Calculated properties

1. rock-salt ZrN (space group Fm-3m): PET-OMAD-S (machine-learned potential) longitudinal speed of sound in a polycrystal 7.532 km/s, transverse speed of sound in a polycrystal 4.266 km/s, elastic Debye temperature 620.9 K [observed: Debye temperature = 515 K (calorimetric, heat capacity)]
2. NiPdSi (space group F-43m): PET-OMat-S (machine-learned potential) longitudinal speed of sound in a polycrystal 5.207 km/s, transverse speed of sound in a polycrystal 2.158 km/s, elastic Debye temperature 300.9 K
3. Fe7Pt (space group Im-3m): MACE-MPA-0 (machine-learned potential) longitudinal speed of sound in a polycrystal 5.705 km/s, transverse speed of sound in a polycrystal 2.879 km/s, elastic Debye temperature 413.6 K
4. Ag: GFN1-xTB (tight binding) longitudinal speed of sound in a polycrystal 3.867 km/s, transverse speed of sound in a polycrystal 1.524 km/s, elastic Debye temperature 192.9 K [observed: longitudinal speed of sound = 3.65 km/s (isotropic), transverse speed of sound = 1.59 km/s (293 K, isotropic solid), Debye temperature = 212 K (fcc, at T near the Debye temperature, x-ray diffraction)]
5. Sr2TaSnO6 (space group Fm-3m): MACE-MPA-0 (machine-learned potential) longitudinal speed of sound in a polycrystal 5.364 km/s, transverse speed of sound in a polycrystal 3.066 km/s, elastic Debye temperature 423.8 K
6. NaBaZrTaO6 (space group F-43m): SevenNet-l3i5 (machine-learned potential) longitudinal speed of sound in a polycrystal 6.637 km/s, transverse speed of sound in a polycrystal 3.618 km/s, elastic Debye temperature 497.5 K
7. CsCl-type TlBr (space group Pm-3m): PET-MAD-S 1.6 (machine-learned potential) longitudinal speed of sound in a polycrystal 2.063 km/s, transverse speed of sound in a polycrystal 1.046 km/s, elastic Debye temperature 109.7 K [observed: longitudinal speed of sound = 2.133 km/s (CsCl type, single crystal, 293 K, Hill average of single-crystal constants, ultrasonic pulse), transverse speed of sound = 1.096 km/s (CsCl type, single crystal, 298 K, Hill average of single-crystal constants, ultrasonic pulse), Debye temperature = 115 K]
8. SnSi5C6 (space group Cm): GFN1-xTB (tight binding) longitudinal speed of sound in a polycrystal 9.459 km/s, transverse speed of sound in a polycrystal 5.492 km/s, elastic Debye temperature 801.7 K
9. SiGe (space group P6_3/mmc): DFT-r2SCAN longitudinal speed of sound in a polycrystal 5.162 km/s, transverse speed of sound in a polycrystal 2.662 km/s, elastic Debye temperature 339.9 K
10. Ni (space group Fm-3m): EAM (force field) longitudinal speed of sound in a polycrystal 5.726 km/s, transverse speed of sound in a polycrystal 3.064 km/s, elastic Debye temperature 459.5 K [observed: longitudinal speed of sound = 6040 m/s, or 6.04 km/s (298 K), transverse speed of sound = 2929 m/s (293 K, unmagnetized, soft), Debye temperature = 472 K (fcc, 0 K, from elastic constants)]
11. CsCl-type RuSi (space group Pm-3m): SevenNet-l3i5 (machine-learned potential) longitudinal speed of sound in a polycrystal 6.650 km/s, transverse speed of sound in a polycrystal 2.906 km/s, elastic Debye temperature 418.7 K
12. K2WCl6 (space group Fm-3m): SevenNet-l3i5 (machine-learned potential) longitudinal speed of sound in a polycrystal 2.288 km/s, transverse speed of sound in a polycrystal 1.101 km/s, elastic Debye temperature 120.9 K
13. GaP: DFT-PBE longitudinal speed of sound in a polycrystal 6.009 km/s, transverse speed of sound in a polycrystal 3.572 km/s, elastic Debye temperature 427.9 K [observed: longitudinal speed of sound = 6.32 km/s (298 K), transverse speed of sound = 3.75 km/s, Debye temperature = 446 K (300 K)]
14. GaAl2BN4 (space group Pmm2): DFT-PBEsol longitudinal speed of sound in a polycrystal 9.879 km/s, transverse speed of sound in a polycrystal 5.698 km/s, elastic Debye temperature 891.6 K
15. fcc Ti: PET-MAD-S 1.6 (machine-learned potential) longitudinal speed of sound in a polycrystal 5.019 km/s, transverse speed of sound in a polycrystal 2.123 km/s, elastic Debye temperature 274.1 K [observed: Ti (P63/mmc): longitudinal speed of sound = 5.99 km/s (298 K), transverse speed of sound = 3.125 km/s (polycrystal, 295 K), Debye temperature = 420 K (compiled low-temperature limit)]
16. Fe3O4 (space group F-43m): DFT-r2SCAN longitudinal speed of sound in a polycrystal 7.365 km/s, transverse speed of sound in a polycrystal 3.455 km/s, elastic Debye temperature 527.3 K [observed: Fe3O4 (Fd-3m): longitudinal speed of sound = 7.38 km/s (298 K), Debye temperature = 314 K (300 to 800 K, effective value for Fe on octahedral B site only, from recoil-free fraction, Mössbauer line areas); Fe3O4 (magnetite, inverse spinel, Fd-3m): transverse speed of sound = 3407 m/s (single crystal, isotropic average from single-crystal constants, GHz ultrasonic interferometry)]